Simulation summary

HSE06@PBE run on GaAl3O6 in R3, -2% uniaxial strain along [11-20] finished: calculated energy band gap = 6.7 eV; vs measured: GaAl3O6 (alloy, R-3c): band gap 7.88 eV (film, XPS energy-loss onset)
HSEsol run on germanium oxide in P6₂22, at 6 GPa finished: calculated energy band gap = 5.7 eV; vs measured: GeO2 (rutile, P42/mnm) at ambient pressure: band gap 4.6 eV
GGA-PBEsol run on In₂NSb in R3m, +1.5% uniaxial strain along [11-20], other dimensions held finished: calculated energy band gap = 0.0 eV
TPSS run on GdNi5 in P6/mmm finished: calculated energy band gap = 0.0 eV
GGA-PBE run on Ge2Zn3As2O2 in I4/mmm finished: calculated energy band gap = 0.0 eV
GLLB-SC run on Na2KS3 in Amm2, +2.25% uniaxial strain along [100] finished: calculated energy band gap = 2.7 eV
GGA-PBE run on Ta₃SnS₆ in P6₃/mcm, -2% biaxial strain in the (0001) plane finished: calculated energy band gap = 0.0 eV
GGA-PBE run on K₂AuAlI₆ in P4/mmm, at 4 GPa finished: calculated energy band gap = 0.0 eV
DFT-LDA run on AuSb₂GaTe₅ in P3̄m1, P-3m1 order with 33% unlike pairs finished: calculated energy band gap = 0.0 eV
PW91 run on GaIn2AsSb2 in Imm2 finished: calculated energy band gap = 0.0 eV
DFT-LDA run on palladium, +1% uniaxial strain along [111] finished: calculated energy band gap = 0.0 eV; vs measured: unstrained Pd (Fm-3m): band gap 0 eV (a metal, no gap)
GW (G0W0 from PBE) run on cubic perovskite potassium magnesium trifluoride, +3.6% biaxial strain in the (001) plane finished: calculated energy band gap = 10.7 eV
r²SCAN run on Zr2Si3C3Sn2 in R3m, on the lattice of Ge2Si3C3Sn2 finished: calculated energy band gap = 0.0 eV
HSE06@PBE run on La3YO6 in P3m1, -3% uniaxial strain along [1-100], other dimensions held finished: calculated energy band gap = 5.8 eV
HSE run on ordered Sn₀.₅Ge₀.₅Se, freestanding sheet, +2% biaxial strain in its plane finished: calculated energy band gap = 1.5 eV
GGA-PBE run on calcium metatantalate in P4₂/mnm, +0.8% biaxial strain in the (100) plane finished: calculated energy band gap = 2.6 eV; vs measured: unstrained CaTa2O6 (phase not stated): band gap 4.0 eV